Simulation summary

| Compound | Space group | System | Theory | Remark | Result | expt. |
|---|---|---|---|---|---|---|
| Ag2CdSnSSe3 | Cm | - | HSE | - | volume 27 Å³/atom | - |
| CuIr2Ba | R3m, No. 160 | (0001) in-plane biaxial strain of -3.6% | r²SCAN | - | volume 22 Å³/atom | - |
| Bi4Sn2ZnHg | I-4, No. 82 | - | HSE12s | - | volume 36 Å³/atom | - |
| D03 GaMn3 | - | - | r²SCAN | - | density of states within about 0.2 eV of the Fermi level 0.592 states/eV per atom; mean Fermi velocity 4.000 10⁵ m/s; spin polarisation near the Fermi level -9.01 %; largest spin moment on one atom 3.877 μB | GaMn3 (D0_22, I4/mmm): ordered moment = 3.29 μB (for Mn, 2b site, total magnitude, tilted 21 deg from c-axis, neutron diffraction) |
| ZnPtSr2N | P4/mmm, No. 123 | - | AM05 | - | density of states within about 0.4 eV of the Fermi level 0.595 states/eV per atom | - |
| Fe2Mn | Cmcm, No. 63 | (100) in-plane biaxial strain of +2.4% | r²SCAN | - | volume 10 Å³/atom | - |
| Co2FeGa | P4/mmm | - | TM | - | net magnetic moment 1.2 μB/atom | Co2FeGa (Fm-3m): saturation moment per atom = 1.26 μB |
| Ir2Sc3YMg4 | Amm2, No. 38 | - | AM05 | - | density of states within about 0.2 eV of the Fermi level 0.523 states/eV per atom | - |
| PtNiCuRu | Pmmm | - | vdW-DF-cx | - | volume 13 Å³/atom | - |
| AlLaF6 | Fm-3m, No. 225 | - | BEEF-vdW | doubtful | hole mass (harmonic mean over directions) 5.705 m_e | - |
| ThAgLiK2O4 | Cm, No. 8 | - | r²SCAN | - | formation energy -2.2 eV/atom | - |
| PbCdBr6 | R-3, No. 148 | - | GGA-PBEsol | - | formation energy -0.7 eV/atom | - |
| ordered Sn0.1Ge0.3Si0.6 | Imm2, No. 44 | (100) in-plane biaxial strain of +3% | PET-MAD-S 1.6 (machine-learned potential) | - | volume 23 Å³/atom | - |
| CdCN2 | R-3m, No. 166 | - | r²SCAN | - | density of states within about 0.2 eV of the Fermi level 0.135 states/eV per atom | - |
| AuMnSc2C | P4/mmm, No. 123 | under 6 GPa | MACE-MPA-0 (machine-learned potential) | not the ground state; without LO-TO splitting | highest zone-center phonon frequency 616 cm-1 | - |
| InCuBe2S4 | I-42m, No. 121 | - | GGA-PBEsol | - | lowest optical phonon at the zone centre (negative if imaginary) 109.0 cm⁻¹; mean electronic relative permittivity 6.977; long-wavelength refractive index (mean over directions) 2.641; birefringence (extraordinary less ordinary index) 0.054 | - |
| Cu2Lu2S2TeSe | Cm, No. 8 | - | r²SCAN+SOC | - | hole mass (harmonic mean over directions) 0.323 m_e | - |
| ordered Hg0.75Zn0.25Se | R3m, No. 160 | (11-20) in-plane biaxial strain of +1% | MACE-MPA-0 (machine-learned potential) | without LO-TO splitting | highest zone-center phonon frequency 192 cm-1 | - |
| AlAuLaSi2 | I4mm, No. 107 | - | GGA-PBEsol | - | volume 19 Å³/atom | - |
| Ba4Ge3O10 | I4/mmm, No. 139 | under uniaxial strain of -0.75% in the [110] direction | optPBE-vdW | - | energy relative to the unstrained cell 0.623 meV/atom; uniaxial stress, positive in tension -1.724 GPa | - |
| Al3CuNiCo | P3m1, No. 156 | +1.6% biaxial strain in (11-20), no Poisson relaxation | SevenNet-0 (machine-learned potential) | - | energy relative to the unstrained cell 6.135 meV/atom; mean in-plane stress, positive in tension 4.756 GPa | - |
| Ca2As3PN8 | P1, No. 1 | - | r²SCAN | - | mean electron effective mass 0.46 m_e | - |
| Al2ScB2N5 | Imm2, No. 44 | same cell size and shape as GaAl2B2N5 | DSH | - | theoretical smallest direct gap 3.921 eV | - |
| Sn3SSe2 | C2/c, No. 15 | - | r²SCAN+rVV10 | - | volume 26 Å³/atom | - |
| Al4NbHf | F-43m, No. 216 | - | PET-MAD-S 1.6 (machine-learned potential) | - | bulk modulus 132 GPa | - |
| CsNa2Sb | R3m | - | LDA | - | volume 39 Å³/atom | - |
| Rb2LiTlI4 | P2/m | - | SevenNet-0+D3(BJ) (machine-learned potential) | - | bulk modulus 11 GPa | - |
| ordered KBr0.2I0.8 | I4/mmm, No. 139 | - | rSCAN | - | theoretical band gap 4.4 eV | - |
| Si | Ia-3 | at 6 GPa | WC | without LO-TO splitting | highest zone-center phonon frequency 511 cm-1 | Si (Fd-3m) at ambient pressure: highest zone-centre phonon = 520.9 cm⁻¹ (Raman) |
| AlZnAsSe | R3m, No. 160 | - | GGA-PBEsol | - | elastic constant C13 38.13 GPa; elastic constant C33 129.9 GPa; elastic constant C44 29.99 GPa; Poisson's ratio (Hill average) 0.285; longitudinal speed of sound in a polycrystal 5.020 km/s; transverse speed of sound in a polycrystal 2.750 km/s | - |
| Hf3Ge3N8 | R-3m, No. 166 | (11-20) in-plane biaxial strain of -3% | r²SCAN | - | energy relative to the unstrained cell 25.47 meV/atom; mean in-plane stress, positive in tension -11.37 GPa | - |
| InRuSc2 | P4/mmm, No. 123 | under 3 GPa | MS2 | - | theoretical band gap 0.0 eV | - |